1. Rb2TlNO4 (Imm2): DFT-PBEsol (remark: without LO-TO splitting) maximum zone-center phonon frequency (no LO-TO splitting) 893 1/cm
2. VCo2Al (Fm-3m): DFT-PBEsol minimum optical phonon frequency ω_min at the Γ point (imaginary modes negative) 228.6 1/cm
3. In3Al2P4Bi (R3m): DFT-r2SCAN atomic volume 25.8 A^3/atom
4. Zr2AgCd (P4/mmm): r2SCAN+SOC atomic volume 20.5 A^3/atom
5. AlVO4 (P2/c), at 3 GPa: PET-OMat-S (machine-learned potential) atomic volume 9.3 A^3/atom
6. HfZrIr4Ga2 (Cmmm): DFT-r2SCAN E_f -0.86 eV atom⁻¹
7. FrAg3S2 (C2/m): DFT-r2SCAN atomic volume 32.5 A^3/atom
8. Cs3RbCu2As2 (Pm): DFT-PBEsol E_f -0.30 eV atom⁻¹
9. Sr2Ca2SbBiO (I4mm), -2% uniaxial strain along [001]: BLYP computed lowest direct bandgap 1.063 eV
10. Ga2AlAsSb2 (I-4m2), uniaxial strain ∥ [110]: -2%: DFT-PBEsol mean density of states in a window of roughly ±0.2 eV centred on EF 0.364 states/eV per atom, strain energy per atom 3.044 meV per atom, σ_uniaxial (tensile > 0) -2.180 GPa
11. ordered Mg0.5Hg0.5Te (P-4m2), -1% (001) biaxial strain: vdW-DF3-opt1 (remark: without LO-TO splitting) maximum zone-center phonon frequency (no LO-TO splitting) 254 1/cm
12. HfTi3N4Br4 (Pm): HSE06+D3(BJ) electron effective mass m* 1.12 m_e
13. CaCdGe (P4/nmm): PET-MAD-S 1.6 (machine-learned potential) atomic volume 23.5 A^3/atom
14. PdSb2 (Fm-3m): optB88-vdW atomic volume 24.4 A^3/atom; vs measured: PdSb2 (Pa-3): volume = 22.51 Å³/atom (diffraction)
15. TaTiGe2Si2 (C2): DFT-r2SCAN average Ta-site bond length (10 nearest neighbors) 2.744 angstrom
16. InAs (I4/m): DFT-PBEsol (remark: doubtful) mean density of states in a window of roughly ±0.2 eV centred on EF 0.444 states/eV per atom